First-principles data

Task: estimate the r2SCAN result for Ni5GeSb (P4/mmm).
Answer: atomic volume 12.9 Å3/atom

Q: What does r2SCAN give for Th3Pd4 (R-3)?
A: The atomic volume is 22.8 Å3/atom.

Q: What does r2SCAN give for Mn6GaGe (P-6m2)?
A: The atomic volume is 13.8 Å3/atom.

Q: What does r2SCAN+rVV10 give for monoclinic LaAc5P6 (C2/m)?
A: The atomic volume is 30.5 Å3/atom.

Task: estimate the r2SCAN+rVV10 result for monoclinic Cs5BaTaP4 (Cc).
Answer: atomic volume 37.6 Å3/atom

Task: estimate the r2SCAN result for cubic HfTiFeCo (F-43m).
Answer: atomic volume 14.5 Å3/atom

Q: What does r2SCAN give for ZrTi2Ni (Cmcm)?
A: The atomic volume is 16.9 Å3/atom.

Q: What does r2SCAN give for trigonal CaBeO2 (P3121)?
A: The atomic volume is 10.5 Å3/atom.

Task: estimate the r2SCAN result for Eu3Y(PO4)4 (Cm).
Answer: atomic volume 12.5 Å3/atom

Q: What does r2SCAN give for tetragonal Ca2Co3As4 (P-4m2)?
A: The atomic volume is 17.5 Å3/atom.

Task: estimate the r2SCAN result for cubic LiSr2IO6 (Fm-3m).
Answer: atomic volume 12.3 Å3/atom

Task: estimate the r2SCAN result for tetragonal Ca2IrCu3Sn4 (P-4m2).
Answer: atomic volume 21.2 Å3/atom

Q: What does r2SCAN give for orthorhombic YMgZn10 (Pmmm)?
A: The atomic volume is 16.2 Å3/atom.

Q: What does r2SCAN give for tetragonal LaScO3 (lanthanum scandate) (I4/mcm)?
A: The atomic volume is 13.2 Å3/atom.
Experimentally, LaScO3 (Pnma) has a volume of 13.31 Å³/atom (diffraction).

Task: estimate the r2SCAN+rVV10 result for SiH2 (P21/m).
Answer: atomic volume 13.3 Å3/atom

Task: estimate the r2SCAN result for rhombohedral Na3Y3PtO8 (R-3m).
Answer: atomic volume 14.0 Å3/atom

Q: What does r2SCAN give for rhombohedral YMgRh4Sb2 (R-3m)?
A: The atomic volume is 17.4 Å3/atom.

Q: What does r2SCAN+rVV10 give for K4Y3ScS8 (R-3m)?
A: The atomic volume is 24.8 Å3/atom.

Q: What does r2SCAN give for Zr2CuGeSi3 (Cmcm)?
A: The atomic volume is 16.3 Å3/atom.

Task: estimate the r2SCAN result for CaInSn2 (P4/mmm).
Answer: atomic volume 26.3 Å3/atom

Task: estimate the r2SCAN result for cubic FeIn2S4 (iron thioindate) (Fd-3m).
Answer: atomic volume 21.5 Å3/atom

Task: estimate the r2SCAN result for CaCuF4 (I41/a).
Answer: atomic volume 12.7 Å3/atom
In experiments on CaCuF4 (I4/mcm), the volume is 12.43 Å³/atom (diffraction).

Task: estimate the r2SCAN result for orthorhombic LaCo4Al (Cmmm).
Answer: atomic volume 15.5 Å3/atom

Task: estimate the r2SCAN result for RhGa6 (C2/c).
Answer: atomic volume 16.3 Å3/atom